MnCrVTi [#99], Fe replacing Mn (Fe_Mn), 1 in 8 by DFT-PBEsol => electronic density of states near the Fermi level (within about 0.4 eV) 1.052 states/eV per atom
Mg2NbAs3 [Cmc21] by DFT (r2SCAN) => optical reflectance for 589 nm light 44.88 %, 589 nm refractive index 3.121, 589 nm extinction coefficient 2.381, 193 nm refractive index 1.651, 193 nm extinction coefficient 2.169
PtSrPoO6 (11-20) [#149], 8.1 Å film by r²SCAN+D3(BJ) => conduction band minimum below the vacuum level 5.65 eV
AuNi2Pt3 [#123] by EAM (force field) => min. optical phonon freq. at Γ (imag. as negative) 52.36 cm⁻¹
ordered In0.5Al0.5As [#38], Si replacing As (Si_As) (next to 1 As), 1 in 18 by DFT (r2SCAN) => electronic density of states near the Fermi level (within about 0.4 eV) 0.281 states/eV per atom
Ti8C3N2 [#12] by hybrid DFT (HSE06) => electronic density of states near the Fermi level (within about 0.4 eV) 0.348 states/eV per atom
Na3InP2O8 [C2/m], neutral O vacancy (site 1 of 3), 42-atom cell by DFT (r2SCAN) => average nearest-neighbor outward relaxation at the defect site -0.188 Å, maximum host-atom displacement Δr_max 0.240 Å
Cs2TeCl4I2 (101) [#139], 12.5 Å film by DFT (LDA) => conduction band minimum below the vacuum level 3.94 eV
ZnNiAs [#216], Co replacing Ni (Co_Ni), 1 in 8 by SCAN => electronic density of states near the Fermi level (within about 0.4 eV) 0.464 states/eV per atom
Ti3VC2P2 [P3m1], W substituting for V, 1 in 4 by DFT (r2SCAN) => lattice constant a 3.162 Å, cell length c 11.31 Å, average distance from the impurity site to the 3 nearest atoms 2.146 Å, relative change in volume per atom 0.706 %
ordered Hf0.75Zr0.25N [#194] by DFT (r2SCAN) => enthalpy of formation -2.01 eV atom⁻¹
CaGe2As2 [#166] by DFT (LDA) => computed E_gap 0.00 eV
zinc blende MgS by PET-OMat-S (machine-learned potential) => bulk elastic modulus 55 GPa; vs measured: MgS (Fm-3m): bulk modulus 78.9 GPa (powder, high-pressure equation of state)
Sc3Hf2ZrRu3Ir3 [Imm2] by DFT (r2SCAN) => bulk elastic modulus 192 GPa
AgNa2Cl3 [#139] by WC => computed direct gap Eg,dir 3.316 eV
CrSeI [Pmmn], sheet, 3 layers by HSEsol => VBM depth below vacuum 6.07 eV
GaPt2Fe [#139] by DFT-PBEsol => longitudinal acoustic velocity (polycrystalline average) 4.512 km s⁻¹, aggregate shear-wave velocity VS 2.153 km s⁻¹, elastic Debye temperature θD 299.6 K
TiMoS2Se2 [Pm], neutral Ti-on-Mo antisite (next to 5 S and 1 Se), 24-atom cell, from the pure elements by PET-OMat-S (machine-learned potential) (remark: doubtful: it includes the strain energy of another functional's geometry) => defect formation energy -0.69 eV
Na4InBr5 [I4/m], (100) surface, 9.6 Å film by DFT (r2SCAN) => conduction band minimum below the vacuum level 1.72 eV
Zn9PdRh2 [#123], neutral Zn vacancy (V_Zn) (site 4 of 4), 48-atom cell by DFT (r2SCAN) => average nearest-neighbor outward relaxation at the defect site -0.041 Å, maximum host-atom displacement Δr_max 0.131 Å
ZrTi2S3Se3 [#146] by rev-vdW-DF2 => mean atomic volume 21.4 Å3/atom
ordered PbS0.125Te0.875 [#2], In replacing Pb (In_Pb) (site 2 of 4), 1 in 16 by DFT (r2SCAN) => substitution energy E_sub 0.53 eV
Nb3SiC [#63] by DFT (r2SCAN) => lattice constant a 3.334 Å, lattice parameter b 10.41 Å, cell length c 8.288 Å
Pt3RuCa2Si4 [#115], neutral Pt vacancy (V_Pt) (4-fold site), 40-atom cell by DFT (r2SCAN) => electronic density of states near the Fermi level (within about 0.4 eV) 0.406 states/eV per atom
palmierite-type Nb2Ba3O8 [#166], Hf replacing Ba (Hf_Ba) (4-fold site), 1 in 6 by DFT-PBEsol (remark: doubtful: the moment doesn't fit the electron count, so bands are partly filled on this k-mesh) => net magnetic moment of the simulation cell (spin only) 1 μ_B, largest local magnetic moment (spin contribution) 0.311 μ_B
Cr2In3ScO12 [#38] by LAK (remark: doubtful: it includes the strain energy of another functional's geometry) => enthalpy of formation -2.08 eV atom⁻¹
Ti4Pb3SrO12 [#38], Sb replacing Pb (Sb_Pb) (site 1 of 3), 1 in 6 by PBEsol+U (remark: doubtful: the moment doesn't fit the electron count, so bands are partly filled on this k-mesh) => net magnetic moment of the simulation cell (spin only) 0.779 μ_B, largest local magnetic moment (spin contribution) 0.227 μ_B
Ta2Nb3V2C7 [#160], N replacing C (N_C) (site 5 of 7), 4.76% N by r²SCAN+SOC => electronic density of states near the Fermi level (within about 0.4 eV) 0.418 states/eV per atom
BaMg2AgZn [I4mm], (100) surface, 6.8 Å film by optB86b-vdW => workfunction 3.25 eV
Al3RhNb2 [#194], neutral antisite Rh on the Al sublattice (Rh_Al), 36-atom cell, from the pure elements by r²SCAN+SOC => defect formation energy 0.46 eV
In3Pd3Mg [#166], Ga replacing In (Ga_In), 1 in 12 by DFT (r2SCAN) => lattice constant a 9.074 Å, cell length c 5.525 Å, average distance from the impurity site to the 6 nearest atoms 2.662 Å, relative change in volume per atom -1.171 %
VSiC2 [#156], Bi replacing Si (Bi_Si) (site 2 of 3), 1 in 12 by hybrid DFT (HSE06) (remark: doubtful: it includes the strain energy of another functional's geometry) => substitution energy E_sub 4.17 eV